DFT results

Compound; Space group; System; Method; Result; measured
Cd4SSe2Te; Pma2; neutral S-on-Se antisite (site 1 of 2), 32-atom cell; HISS; "theoretical widest gap near the Fermi level 1.615 eV; theoretical gap between filled and empty levels 1.615 eV"; -
Ca2MoO5; C2; Cd substituting for Ca, 1 in 8; SCAN+rVV10; "theoretical widest gap near the Fermi level 3.196 eV; theoretical gap between filled and empty levels 3.196 eV"; -
rock salt PbTe; -; Ni on the Pb site (Ni_Pb), site fraction 1/16; HSE06; "theoretical widest gap near the Fermi level 1.347 eV; theoretical gap between filled and empty levels 1.347 eV; net spin moment of the cell 2 μB; largest spin moment on one atom 1.515 μB"; undoped PbTe (Fm-3m): band gap 0.29 eV (powder, diffuse reflectance)
K₂TiAs₂; Ibam; In on the Ti site (In_Ti), site fraction 1/6; HSE06; "theoretical widest gap near the Fermi level 1.039 eV; theoretical gap between filled and empty levels 0.000 eV"; -
Rb₆HgS₄; P6₃mc; -; DD-RSH-CAM; "theoretical widest gap near the Fermi level 3.612 eV; theoretical gap between filled and empty levels 3.612 eV"; -
ordered Mg₀.₅Cd₀.₅In₂O₄; C2/m; neutral O self-interstitial (Oᵢ), 28 atoms/cell; PBEsol; "theoretical widest gap near the Fermi level 0.480 eV; theoretical gap between filled and empty levels 0.480 eV"; -
Hg2PCl2; C2/m; C substituting for P, 1 in 6; HSE06; "theoretical widest gap near the Fermi level 2.476 eV; theoretical gap between filled and empty levels 0.000 eV"; -
TaAt4; C2/m; -; TPSSh; "theoretical widest gap near the Fermi level 0.614 eV; theoretical gap between filled and empty levels 0.614 eV"; -
NaY₃SiS₇; P6₃; -; HLE17; "theoretical widest gap near the Fermi level 2.801 eV; theoretical gap between filled and empty levels 2.801 eV"; -
Cd₂Zn₅S₆Te; R3m; neutral S vacancy (V_S) (site 5 of 6), 42 atoms/cell; HSE06; "theoretical widest gap near the Fermi level 1.164 eV; theoretical gap between filled and empty levels 1.164 eV"; -
BaMnZnF₆; P312; neutral Xe interstitial (Xeᵢ), 27 atoms/cell; evGW0@r2SCAN; "theoretical widest gap near the Fermi level 6.529 eV; theoretical gap between filled and empty levels 6.529 eV"; -
ordered Cd₀.₆Hg₀.₄S₀.₈Te₀.₂; Imm2; neutral antisite Te on the Hg sublattice (Te_Hg) (next to 4 S), 30 atoms/cell; HISS; "theoretical widest gap near the Fermi level 1.094 eV; theoretical gap between filled and empty levels 1.094 eV; net spin moment of the cell 2 μB; largest spin moment on one atom 0.757 μB"; -